At the SevenNet-0 (machine-learned potential) level, rutile PbO$_{2}$ shows a volume of 15 A^3/atom. Experiment gives PbO2 (P42/mnm) a volume of 13.88 Å³/atom (diffraction).

According to MS-B86bl, Ag4 Ba2 Ge3 In1 in P$\bar{4}$m2 has a volume of 24 A^3/atom.

According to r2SCAN+D3(BJ), Pd1 Se2 in Fd$\bar{3}$m has a volume of 23 A^3/atom. Measurements on Pd1 Se2 (Pbca) find a volume of 21.20 Å³/atom (diffraction).

At the PBEsol level, Co1 Ni1 Pd2 Si4 in Pm (ε$_{biax}$ = -2% in the (001) plane) shows a volume of 13 A^3/atom.

At the PBEsol+D3(BJ) level, Cd3 Hg5 Te8 in R3m shows a volume of 34 A^3/atom.

According to PBEsol, Ba3 Ga2 O6 in I4/mmm (5 GPa) has a volume of 15 A^3/atom.

At the SevenNet-0 (machine-learned potential) level, Ga2 Ge1 O6 Si1 in P31m (6 GPa) shows a volume of 12 A^3/atom.

At the PBEsol level, Ca6 N6 O1 W2 in R$\bar{3}$ (6 GPa) shows a volume of 15 A^3/atom.

According to HISS, C1 Ge4 Si7 in P3m1 (ε$_{biax}$ = +1.5% in the (0001) plane) has a volume of 19 A^3/atom.

According to r2SCAN+rVV10, MoSe2 in C2/m has a volume of 21 A^3/atom.

According to r²SCAN, monoclinic Nb$_{12}$WO$_{33}$ (ε$_{biax}$ = +0.5% in the (100) plane) has a volume of 14 A^3/atom.

According to GFN1-xTB (tight binding), Pd has a volume of 16 A^3/atom. Experimentally, it has a volume of 14.75 Å³/atom (diffraction).

According to Stillinger-Weber (force field), Cd2 S1 Te1 in R3m (R3m-type order, 50% pairs of dissimilar atoms) has a volume of 29 A^3/atom.

According to PBEsol, Cu1 Mo1 Ru1 W1 in Pmm2 (2.5 GPa) has a volume of 14 A^3/atom.

According to r2SCAN+SOC, Ag1 Al1 Sr1 in P$\bar{6}$2m has a volume of 25 A^3/atom.

According to r²SCAN, Pd8 Ta1 in I4/mmm has a volume of 15 A^3/atom.